Calculated properties

Bi₂RuFeO₆ (R3) by HSEsol (remark: not the ground state) -> largest atomic spin magnetic moment 1.188 Bohr magnetons
Li₆MnO₄ (P4₂/nmc) by DFT-r2SCAN -> largest atomic spin magnetic moment 4.380 Bohr magnetons
SbVNbO₆ (P1̄) by PBE+U -> largest atomic spin magnetic moment 1.040 Bohr magnetons
Fe (I-43m) by DFT-PBE -> largest atomic spin magnetic moment 2.903 Bohr magnetons; vs measured: Fe (γ, Fm-3m): ordered moment = 0.7 μB (for Fe, neutron diffraction)
MnNi (Amm2), +1% strain applied along the [010] axis by DFT-r2SCAN -> largest atomic spin magnetic moment 3.276 Bohr magnetons
SrCrSiO₅ (C2/c) by PBE+U -> largest atomic spin magnetic moment 2.270 Bohr magnetons
CaMnO₂ (C2/m), -2.4% biaxial strain parallel to (001) by DFT (LDA) -> largest atomic spin magnetic moment 4.306 Bohr magnetons
PbRu₂SnO₆ (P4/mmm) by DFT-HSE06 (remark: doubtful) -> largest atomic spin magnetic moment 1.078 Bohr magnetons
Ni₃InSn (Pnma) by DFT-PBE -> largest atomic spin magnetic moment 0.000 Bohr magnetons
Mg2Fe5GeC2 (P4/mbm) by DFT-PBE -> largest atomic spin magnetic moment 0.900 Bohr magnetons
CuMnCrF₆ (P3̄1c) by PBE+U -> largest atomic spin magnetic moment 4.680 Bohr magnetons
Li₄MnCo₃O₈ (R3̄m) by DFT-PBE -> largest atomic spin magnetic moment 1.975 Bohr magnetons
YCo₆Ga₆ (Immm) by DFT-PBE -> largest atomic spin magnetic moment 0.730 Bohr magnetons
ilmenite-type MnGeO3 (R-3), +2.4% biaxial strain in the (0001) plane, other dimensions held by DFT-PBEsol -> largest atomic spin magnetic moment 4.408 Bohr magnetons, mean in-plane normal stress in the tension-positive convention 10.10 GPa; vs measured: unstrained MnGeO3 (R-3): ordered moment = 4.6 μB (for Mn, 4.2 K, time-of-flight neutron powder diffraction)
GdY₃V₄O₁₆ (C222) by PBE+U -> largest atomic spin magnetic moment 6.840 Bohr magnetons
RbNiNb₂O₇ (Pmc2₁) by DFT-r2SCAN -> largest atomic spin magnetic moment 1.810 Bohr magnetons